DFT results

lautite (CuAsS) in Pnma, #62 by RPBE (remark: doubtful: so small a gap may close between the k-points) → calculated band gap 0.03 eV
LiGaO2 in P41212, #92, (001) facet, 9.6 Å film by PBEsol → calculated band gap 2.66 eV; vs measured: bulk LiGaO2 (orthorhombic, Pna21): band gap 5.6 eV
RuNiGe2 in Pmn21, #31, (010) facet, 5.7 Å film by PBE → calculated band gap 0.00 eV
PdSe2 in Pa-3, (111) surface, 11.0 Å film by r2SCAN → calculated band gap 0.00 eV; vs measured: bulk PdSe2 (layered pentagonal, Pbca): band gap 0.49 eV (300 K, photoconductor spectral response)